Calculated properties

Within HSE06, PtGeSTe [#12] is found to have a theoretical bandgap energy of 0.00 eV.

Al3Cu3Ir2 [#189] was studied in SevenNet-l3i5 (machine-learned potential), where its elastic constant C44 equals 44.60 GPa, its polycrystalline Poisson's ratio ν (Hill average) equals 0.368, its longitudinal wave speed cL in a polycrystal equals 4.333 km s⁻¹, its transverse acoustic velocity vT in polycrystalline form equals 1.978 km s⁻¹ and its elastic Debye temperature θD equals 272.9 K.

Within PBEsol, Zn3PtMg2 [#166] is found to have a formation energy from the elements of -0.45 eV/atom.

Experiment gives CdHgO2 (C2/m) a volume of 15.04 Å³/atom (diffraction). Within LDA, CdHgO2 [R-3m] is found to have a volume per atom of 15.5 A^3/atom.

Measurements on Sb2S3 (Pnma) find a volume of 24.22 Å³/atom (128 K, diffraction). Sb2S3 [P-1] was studied in rVV10, where its volume per atom equals 28.6 A^3/atom.

Within AM05, ScRhAu2 [P4/mmm] (-1.5% uniaxial strain along [110]) is found to have a density of electronic states g(E) within roughly 0.2 eV on either side of the Fermi level of 0.136 states/eV per atom, a strain energy of 1.703 meV atom⁻¹ and a longitudinal stress in uniaxial tension (+) or compression (−) of -2.897 GPa.

Within PET-OMat-S (machine-learned potential), Al2CuRu [#225] is found to have a volume per atom of 13.4 A^3/atom.

MoP2 [C2/m] was studied in r²SCAN+D3(BJ), where its volume per atom equals 14.4 A^3/atom.

Ga2Pt2ScSr [#164] was studied in PBEsol, where its density of electronic states g(E) within roughly 0.2 eV on either side of the Fermi level equals 0.575 states/eV per atom, its isotropic shear modulus μ (Hill approximation) equals 30.10 GPa, its Young's modulus (Voigt–Reuss–Hill average) equals 80.90 GPa, its elastic constant C11 equals 171.8 GPa, its elastic constant C12 equals 101.8 GPa and its elastic constant C13 equals 47.36 GPa.

Within r²SCANh, SrCa5Ge2O2 [I4/mmm] is found to have a volume per atom of 21.6 A^3/atom.

When unstrained ZnCd2Se3 (alloy, P63mc) is measured, the band gap is 1.99 eV (295 K, photoluminescence). Within HISS+SOC, ZnCd2Se3 [#156] (at the lattice parameters of Cd2ZnS3) is found to have a theoretical lowest direct band-gap energy E_dir of 2.183 eV.

Within HSE06, PtTaZr [#129] is found to have a formation energy from the elements of -0.59 eV/atom.

SnAg2BeSe4 [#82] was studied in PET-MAD-S 1.6 (machine-learned potential), where its lowest optical phonon frequency at Γ (imaginary shown as negative) equals 32.41 cm⁻¹, its Tr(κL)/3 at 300 K equals 1.073 W/(m·K), its lattice thermal conductivity κ⊥ (normal to c) at 300 K equals 1.138 W/(m·K), its lattice thermal conductivity in the c direction at 300 K equals 0.942 W/(m·K) and its isotopically pure lattice thermal conductivity κ_pure at 300 K, averaged over x, y and z equals 1.077 W/(m·K).

Within MVS, LaSH [#194] (remark: doubtful) is found to have a reciprocal of the direction-averaged inverse hole effective mass of 1.180 m0.

SiSn [#156] ((10-10)-plane biaxial strain: +2.4%) was studied in PBEsol, where its density of electronic states g(E) within roughly 0.2 eV on either side of the Fermi level equals 0.193 states/eV per atom, its orientationally averaged unscreened plasma frequency equals 2.394 eV, its orientationally averaged ρλ figure of merit equals 50.46 10⁻¹⁶ Ω m², its strain energy equals 9.492 meV atom⁻¹ and its avg. in-plane stress (+ = tension) equals 2.475 GPa.

Within TPSS, Mo3Ir [Pm-3n] (+2% uniaxial strain along [111], other dimensions held) is found to have a density of electronic states g(E) within roughly 0.2 eV on either side of the Fermi level of 1.173 states/eV per atom.

V10ZrHf [#12] was studied in optB88-vdW, where its density of electronic states g(E) within roughly 0.4 eV on either side of the Fermi level equals 1.644 states/eV per atom.

Experimentally, AlFe (Pm-3m) has a formation enthalpy of -0.26452 eV/atom (298 K). Within PBEsol, AlFe [#221] is found to have a formation energy from the elements of -0.36 eV/atom.

Within PET-OMat-S (machine-learned potential), NiAgLa2Sb2 [#187] (remark: without LO-TO splitting) is found to have a highest Γ-point phonon frequency of 201 cm⁻¹.

ScCaSeS [#160] was studied in WC, where its density of electronic states g(E) within roughly 0.2 eV on either side of the Fermi level equals 0.457 states/eV per atom and its average vF equals 4.693 10⁵ m/s.

Al2S2IBr [#8] (+2.4% shear, axes [010] and [100]) was studied in rVV10, where its lowest optical phonon frequency at Γ (imaginary shown as negative) equals 38.00 cm⁻¹.

Within r²SCAN+rVV10, ZrTlLiF6 [#149] (at the lattice parameters of LiTlTiF6) is found to have a theoretical bandgap energy of 5.48 eV.

Within PBEsol, NiBaPF [#129] is found to have a density of electronic states g(E) within roughly 0.2 eV on either side of the Fermi level of 0.418 states/eV per atom.

Within PBEsol+DMFT, RhKSe2 [#164] is found to have a largest local d moment surviving at long times in the paramagnet of 0.055 μB and an instantaneous d-shell moment (maximum over sites) of 1.167 μB.